With DFT (PBEsol), we obtain for KGaGeSeS3 (#1) a volume of 27.2 Å3/atom. Calculations on Pt5Au (#123) (+2.4% biaxial strain in the (001) plane) with HSE06 hybrid DFT yield a theoretical bandgap energy of 0.00 eV. With vdW-DF-cx, we obtain for NbNi2 (#71) (+1.2% biaxial strain in the (001) plane) a theoretical bandgap energy of 0.00 eV. With DFT (PBEsol), we obtain for BaCd2O3 (P-3m1) a frequency of the lowest Γ-point optical mode (negative values denote imaginary frequencies) of 65.26 1/cm. Calculations on Hf2S3Se (#6) with HSE06 hybrid DFT yield a theoretical direct band gap of 1.766 eV. With Hartree-Fock, we obtain for BaSrCrTaO6 (#216) (remark: not the ground state) a volume of 13.0 Å3/atom. In the lab, unstrained Fe (bcc α) shows a saturation moment per atom of 2.2 μB. With optB86b-vdW, we obtain for A15 Fe (+1.2% biaxial strain in the (001) plane) a net magnetization of 2.35 μ_B/atom. Calculations on Sn3CGe2 (#119) with HSE12s yield a density of states within about 0.2 eV of the Fermi energy of 0.053 states/eV per atom, a G_Hill of 44.60 GPa, a Hill-averaged Young's modulus of 111.4 GPa, a c11 of 135.3 GPa, a c12 of 36.14 GPa and a c13 of 50.49 GPa. With DFT (PBEsol), we obtain for Lu3FeSb (#123) (on the lattice of La3FeSb) (remark: without LO-TO splitting) a highest optical phonon frequency at Γ of 158 1/cm. Calculations on CrMn2Ru (Fm-3m) with DFT-LDA (remark: doubtful) yield a density of states within about 0.2 eV of the Fermi energy of 1.470 states/eV per atom, a mean magnitude of the group velocity on the Fermi surface of 2.144 10⁵ m/s, a DOS spin polarization near EF of 56.39 % and a largest atomic spin magnetic moment of 1.897 μB. Measurements on unstrained CoPt (P4/mmm) find a net moment of 1.2 μB/atom. With DFT (PBEsol), we obtain for L10 CoPt (+2% uniaxial strain along [001]) a net magnetization of 1.11 μ_B/atom. With r2SCAN+SOC, we obtain for TiIrRh2 (#123) a density of states within about 0.4 eV of the Fermi energy of 0.790 states/eV per atom. Calculations on Ta3Nb3As3SbP2 (C2) with PET-OMat-S (machine-learned potential) yield an incompressibility of 166 GPa. Calculations on NbCoSi (#216) with PET-OMat-S (machine-learned potential) yield a formation energy from the elements of -0.60 eV/atom. Calculations on InAsS (#11) (+2.4% uniaxial strain along [100]) with DFT-LDA yield a frequency of the lowest Γ-point optical mode (negative values denote imaginary frequencies) of 28.61 1/cm. With HSE06 hybrid DFT, we obtain for InAsO4 (Cmcm) a theoretical bandgap energy of 3.42 eV. Calculations on Ca2AgAu4Sb3 (#115) with r2SCAN meta-GGA (remark: without LO-TO splitting) yield a highest optical phonon frequency at Γ of 192 1/cm. With PET-OMat-S (machine-learned potential), we obtain for Ba2MgCdAu4Zn4 (#12) a frequency of the lowest Γ-point optical mode (negative values denote imaginary frequencies) of 40.62 1/cm. With DFT (PBEsol), we obtain for HfZr2Co3Zn3In3 (Imm2) a volume of 15.8 Å3/atom. Calculations on Sc2SnS4 (#166) with M08-SO (remark: doubtful: the k-points may have missed a band edge, or a crossing of bands) yield a theoretical direct band gap of 1.928 eV. Calculations on naquite (FeSi) with MACE-MPA-0 (machine-learned potential) yield a frequency of the lowest Γ-point optical mode (negative values denote imaginary frequencies) of 181.1 1/cm. Calculations on CsKIn2O2 (Cm) with optB88-vdW yield a theoretical bandgap energy of 0.82 eV. Calculations on NbMnRu2 (#123) with DFT (PBEsol) yield a c12 of 125.9 GPa, a c13 of 212.7 GPa, a c33 of 344.0 GPa, a c44 of 143.3 GPa, a largest atomic spin magnetic moment of 3.280 μB and a νH of 0.306. Calculations on ScBiAl2O6 (R3) with vdW-DF2 yield a volume of 11.4 Å3/atom.